{"compound": "CdSn4Te5", "space_group": "I4/mmm", "method": "rMS-RPBEl", "theoretical band gap [eV]": 0.00}
{"compound": "Hf2IrRh", "space_group": "Fm-3m", "system": "on the lattice of Y2IrRh", "method": "GGA-PBEsol", "theoretical band gap [eV]": 0.00}
{"compound": "HfMoGe", "space_group": "Pnma", "system": "-0.5% biaxial strain in the (010) plane", "method": "r²SCAN", "theoretical band gap [eV]": 0.00}
{"compound": "IrGaAl2", "space_group": "Cmcm", "system": "cell parameters taken from CoGaAl2", "method": "GGA-PBEsol", "theoretical band gap [eV]": 0.00}
{"compound": "Mg2HfZrN4", "space_group": "P2/m", "system": "+1.2% isotropic strain within the (010) plane", "method": "DSH", "theoretical band gap [eV]": 2.25}
{"compound": "Ca3NSb", "space_group": "Pm-3m", "system": "at 4.5 GPa", "method": "GW (G0W0@PBE)", "theoretical band gap [eV]": 0.83}
{"compound": "ordered In0.25Al0.75Sb", "space_group": "Pmm2", "system": "under uniaxial strain of -0.8% in the [100] direction", "method": "HSE", "theoretical band gap [eV]": 1.44}
{"compound": "LaNi3Si", "space_group": "P4mm", "system": "cell parameters taken from LaPd3Si", "method": "r²SCAN", "theoretical band gap [eV]": 0.00}
{"compound": "Be2Sn2P3As", "space_group": "C2", "system": "+2.4% biaxial strain in the (001) plane", "method": "HSE", "theoretical band gap [eV]": 1.40}
{"compound": "GaTaO4", "space_group": "Cmmm", "system": "+3% uniaxial strain along [010], other dimensions held", "method": "MS2", "theoretical band gap [eV]": 2.30, "experimental value": "unstrained GaTaO4 (P2/c): band gap = 4.61 eV (powder, diffuse reflectance)"}
{"compound": "Cd5Cu", "space_group": "Pmmm", "method": "HSE", "theoretical band gap [eV]": 0.00}
{"compound": "BaIr2Co", "space_group": "R3m", "method": "HSE", "theoretical band gap [eV]": 0.00}
{"compound": "Ca3AgIn2", "space_group": "P4/mmm", "method": "HSEsol", "theoretical band gap [eV]": 0.00}
{"compound": "wurtzite magnesium selenide", "space_group": "P63mc", "method": "HSE", "theoretical band gap [eV]": 3.67, "experimental value": "MgSe (zincblende, F-43m): band gap = 4.0 eV"}
{"compound": "ScCu2InO4", "space_group": "P-3m1", "method": "GGA-PBEsol", "theoretical band gap [eV]": 0.73}
{"compound": "Ti4GaGe", "space_group": "P4/mmm", "method": "r²SCAN", "theoretical band gap [eV]": 0.00}
{"compound": "Y3Zn", "space_group": "P4/mmm", "method": "HSE", "theoretical band gap [eV]": 0.00}
{"compound": "L12 Ni3Ge", "system": "-1.5% isotropic strain within the (111) plane", "method": "HSE", "theoretical band gap [eV]": 0.00}
{"compound": "CuRh2Zn", "space_group": "I-4m2", "system": "cell parameters taken from IrRh2Zn", "method": "HISS", "theoretical band gap [eV]": 0.00}
{"compound": "Sc2NiBi", "space_group": "Amm2", "method": "r²SCAN", "theoretical band gap [eV]": 0.00}
{"compound": "ordered In0.5Al0.5S", "space_group": "P-1", "method": "HSE", "theoretical band gap [eV]": 0.88}
{"compound": "Ca2LaAgF8", "space_group": "I4/mmm", "method": "RS-DDH", "theoretical band gap [eV]": 7.86}
{"compound": "TaAs2 (tantalum diarsenide)", "space_group": "P4/nmm", "method": "HISS", "theoretical band gap [eV]": 0.00}
{"compound": "Sn7S3Se4", "space_group": "R3m", "system": "on the lattice of Pb7S3Se4", "method": "r²SCAN", "theoretical band gap [eV]": 0.38}
{"compound": "WMoS3Se", "space_group": "P3m1", "system": "under uniaxial strain of +3.6% in the [0001] direction", "method": "GFN1-xTB (tight binding)", "remark": "doubtful: it relaxed to a cell whose proportions differ from the given one's by over 8%", "theoretical band gap [eV]": 0.67}
{"compound": "bismuthinite (bismuth sulfide)", "space_group": "Pnma", "system": "+1.5% equibiaxial strain in (100), other strain components zero", "method": "sX-LDA", "theoretical band gap [eV]": 1.70, "experimental value": "unstrained Bi2S3 (Pnma): band gap = 1.3 eV (298 K)"}
{"compound": "RbTaO3 (rubidium tantalate)", "space_group": "Cmmm", "system": "cell parameters taken from KTaO3", "method": "r²SCAN", "theoretical band gap [eV]": 2.62}
{"compound": "Ba2LaTaO6", "space_group": "C2/m", "system": "-3% isotropic strain within the (001) plane", "method": "r²SCAN", "theoretical band gap [eV]": 4.00}
{"compound": "Cs3RbCu2P2", "space_group": "Pm", "system": "-2.4% biaxial strain in the (100) plane", "method": "HSE", "theoretical band gap [eV]": 1.57}
{"compound": "AuIn2SbTe2", "space_group": "I-4m2", "system": "cell parameters taken from AgIn2SbTe2", "method": "LAK", "theoretical band gap [eV]": 0.00}
{"compound": "rhombohedral aluminum carbide", "space_group": "R-3m", "system": "+1.5% equibiaxial strain in (11-20), other strain components zero", "method": "HSE", "theoretical band gap [eV]": 2.08, "experimental value": "unstrained Al4C3 (R-3m): band gap = 2.3 eV (single crystal, optical absorption)"}
{"compound": "AlB2-type niobium diboride", "system": "-0.8% isotropic strain within the (10-10) plane", "method": "HSE", "theoretical band gap [eV]": 0.00, "experimental value": "unstrained NbB2 (P6/mmm): band gap = 0 eV (a metal, no gap)"}